Simulation summary

GGA-PBEsol predicts that GaAlNaKTe4 [I222] (remark: doubtful) has a ⟨ε_∞⟩ of 8.145 and a zero-frequency electronic refractive index (directional average) of 2.854.
GGA-PBE gives Zn4Se3S [P-43m] a ⟨ε_∞⟩ of 6.994, a zero-frequency electronic refractive index (directional average) of 2.645 and a double refraction (n_e − n_o) of 0.000.
GGA-PBEsol gives Al3InSb4 [P-43m] (remark: doubtful) a ⟨ε_∞⟩ of 13.38 and a zero-frequency electronic refractive index (directional average) of 3.658.
GGA-PBEsol gives Li4ZnCdCl8 [F-43m] a ⟨ε_∞⟩ of 3.232, a zero-frequency electronic refractive index (directional average) of 1.798 and a double refraction (n_e − n_o) of 0.000.
GGA-PBE gives Al4PAs3 [Cm] a ⟨ε_∞⟩ of 9.175 and a zero-frequency electronic refractive index (directional average) of 3.029.
GGA-PBEsol predicts that Mg4K4Sb3As [I4mm] (remark: doubtful) has a ⟨ε_∞⟩ of 7.582 and a zero-frequency electronic refractive index (directional average) of 2.754.
LDA gives ScInO3 [R3c] a ⟨ε_∞⟩ of 4.755, a zero-frequency electronic refractive index (directional average) of 2.181 and a double refraction (n_e − n_o) of -0.070.
GGA-PBE predicts that TlF3 [R-3c] has a ⟨ε_∞⟩ of 3.032 and a zero-frequency electronic refractive index (directional average) of 1.741.
GGA-PBEsol predicts that SnTi2GeO8 [Immm] has a ⟨ε_∞⟩ of 5.879 and a zero-frequency electronic refractive index (directional average) of 2.425.
GGA-PBEsol predicts that Si2GeN4 [Imma] has a ⟨ε_∞⟩ of 5.867.
PBE+D3(BJ) gives α-NaH2N [Fddd] a ⟨ε_∞⟩ of 2.563 and a zero-frequency electronic refractive index (directional average) of 1.601.
GGA-PBEsol gives Ca2SeO [P4/mmm] a ⟨ε_∞⟩ of 5.215 and a zero-frequency electronic refractive index (directional average) of 2.284.
GGA-PBEsol gives TiSiO4 [I-4] a ⟨ε_∞⟩ of 2.595, a zero-frequency electronic refractive index (directional average) of 1.611 and a double refraction (n_e − n_o) of 0.000.
GGA-PBE predicts that ScAlSb2 [R3m] (remark: doubtful) has a ⟨ε_∞⟩ of 11.37 and a zero-frequency electronic refractive index (directional average) of 3.371.
GGA-PBEsol predicts that HfZr2TiO8 [Pmm2] has a ⟨ε_∞⟩ of 6.172.
GGA-PBEsol predicts that Ba4Cl3F5 [Pm] has a ⟨ε_∞⟩ of 2.798 and a zero-frequency electronic refractive index (directional average) of 1.673.
GGA-PBEsol predicts that InAlN2 [R3m] (remark: doubtful) has a ⟨ε_∞⟩ of 6.511 and a zero-frequency electronic refractive index (directional average) of 2.552.
Experimentally, TiHfO4 (orthorhombic, Pbcn) has a refractive index of 2.08 (film, at 550 nm, as deposited, XPS Hf:Ti 0.48:0.52). GGA-PBE gives TiHfO4 [Pnc2] a ⟨ε_∞⟩ of 5.700 and a zero-frequency electronic refractive index (directional average) of 2.387.
GGA-PBE predicts that spinel In2CdO4 (remark: doubtful) has a ⟨ε_∞⟩ of 5.156 and a zero-frequency electronic refractive index (directional average) of 2.271.
GGA-PBEsol predicts that Mg4AsBrCl4 [Amm2] has a ⟨ε_∞⟩ of 3.645 and a zero-frequency electronic refractive index (directional average) of 1.909.
LDA predicts that Al3BP4 [P-43m] (remark: doubtful) has a ⟨ε_∞⟩ of 9.588 and a zero-frequency electronic refractive index (directional average) of 3.096.
GGA-PBEsol predicts that AlScLa2O6 [R-3] has a ⟨ε_∞⟩ of 4.978, a zero-frequency electronic refractive index (directional average) of 2.231 and a double refraction (n_e − n_o) of -0.071.
GGA-PBEsol predicts that SnSi2Ge3N8 [Pm] has a ⟨ε_∞⟩ of 5.214.
GGA-PBE gives AlGaInBN4 [Pm] a ⟨ε_∞⟩ of 6.267.
r²SCAN gives Y2GaScN4 [Pm] a ⟨ε_∞⟩ of 6.306 and a zero-frequency electronic refractive index (directional average) of 2.511.
GGA-PBE predicts that ZrSi4GeN8 [I-4] has a ⟨ε_∞⟩ of 5.660, a zero-frequency electronic refractive index (directional average) of 2.379 and a double refraction (n_e − n_o) of 0.003.
GGA-PBE gives cubic perovskite CaCsBr3 a ⟨ε_∞⟩ of 2.975, a zero-frequency electronic refractive index (directional average) of 1.725 and a double refraction (n_e − n_o) of 0.000.
As measured, AlAs (F-43m) has an electronic permittivity of 8.16 and a refractive index of 3.2 (300 K). GGA-PBE predicts that B3 AlAs has a ⟨ε_∞⟩ of 9.529, a zero-frequency electronic refractive index (directional average) of 3.087 and a double refraction (n_e − n_o) of 0.000.
PBE+D3(BJ) predicts that Nb2Se3SBr4 [Cm] (remark: doubtful) has a ⟨ε_∞⟩ of 7.030 and a zero-frequency electronic refractive index (directional average) of 2.651.
GGA-PBEsol predicts that TiZrAl4O10 [Amm2] has a ⟨ε_∞⟩ of 3.926 and a zero-frequency electronic refractive index (directional average) of 1.982.
GGA-PBE predicts that SnGe3F8 [C2] has a ⟨ε_∞⟩ of 2.890 and a zero-frequency electronic refractive index (directional average) of 1.700.
Experiment gives YF3 (Pnma) an electronic permittivity of 2.289 (along a, 295 K, polarized infrared reflectance) and a refractive index of 1.46 (at 2500 nm). GGA-PBEsol predicts that YF3 [Pm-3m] has a ⟨ε_∞⟩ of 1.984, a zero-frequency electronic refractive index (directional average) of 1.409 and a double refraction (n_e − n_o) of 0.000.